Calculated properties

Calculations on L12-ordered AgAu3 with PBEsol yield a Poisson's ratio (Voigt–Reuss–Hill average) of 0.409, an aggregate compressional wave velocity VP of 3.436 km/s, a transverse elastic wave velocity in the polycrystal of 1.345 km/s and a Debye temperature ΘD from the average sound velocity of 176.2 K.
With r2SCAN, we obtain for bcc iron (remark: doubtful) a Poisson's ratio (Voigt–Reuss–Hill average) of 0.326 and an aggregate compressional wave velocity VP of 5.858 km/s. Experimentally, it has a Poisson's ratio of 0.28 (α, bcc) and a longitudinal speed of sound of 5.95 km/s (polycrystal, 295 K).
With PBE+D4, we obtain for rubidium fluoride (RbF) in Fm-3m a Poisson's ratio (Voigt–Reuss–Hill average) of 0.279, an aggregate compressional wave velocity VP of 3.459 km/s, a transverse elastic wave velocity in the polycrystal of 1.916 km/s and a Debye temperature ΘD from the average sound velocity of 222.7 K. Measurements on it find a Poisson's ratio of 0.303 (rock salt, single crystal, 300 K, Hill average from single-crystal constants, ultrasonic pulse), a longitudinal speed of sound of 3.42 km/s (rock salt, polycrystal), a transverse speed of sound of 1.82 km/s (rock salt, polycrystal) and a Debye temperature of 216 K (NaCl structure, 298 K, from Debye-Waller factors, X-ray/neutron diffraction or Mossbauer).
With PBE, we obtain for TaMoN2 (tantalum molybdenum nitride) in Pmm2 a Poisson's ratio (Voigt–Reuss–Hill average) of 0.272, an aggregate compressional wave velocity VP of 6.965 km/s, a transverse elastic wave velocity in the polycrystal of 3.900 km/s and a Debye temperature ΘD from the average sound velocity of 588.6 K.